## MnNiF4 [Cmmm, orthorhombic]
DFT-LDA results
largest spin moment on one atom: 4.397 μB

## NiP2O6 (nickel metaphosphate) [P-31m, trigonal], (11-20) surface plane, 6.7 Å thick film
DFT (PBEsol) results
remark: not the ground state
largest spin moment on one atom: 1.595 μB

## NiBr2 (nickel(II) bromide) [R-3m, rhombohedral]
r²SCAN+rVV10 results
largest spin moment on one atom: 1.501 μB
expt.: ordered moment = 2 μB (for Ni)

## MnSiO4 [Cmmm]
r2SCAN meta-GGA results
largest spin moment on one atom: 2.724 μB